Simulation summary

compound & space group & system & theory & remark & calculated band gap [eV] & lab value \\
\hline
Er₃InS₆ & No. 36 & - & hybrid DFT (HSE06) & 4f levels left out & 3.0 & - \\
Ga₈SbAs₇ & No. 216 & - & G0W0 with spin-orbit coupling & - & 0.8 & - \\
melilite-type La₂Be₂GeO₇ & - & - & hybrid DFT (HSE06) & - & 5.9 & - \\
In₂AlAs₃ & No. 119 & - & DFT (r2SCAN) & - & 0.8 & - \\
Ca₃Ni₄Si₄N₃ & No. 139 & - & DFT (r2SCAN) & - & 0.0 & - \\
Rb₂Nb₃Cl₉ & No. 12 & - & hybrid DFT (HSE06) & - & 1.6 & - \\
lead(II) oxide & No. 31 & - & hybrid DFT (HSE06) & - & 2.6 & PbO (tetragonal alpha-PbO, P4/nmm): band gap = 1.9 eV (optical measurement) \\
HoBi₃Si₆O₁₈ & No. 143 & non-spin-polarized & r2SCANh & 4f levels left out & 5.1 & - \\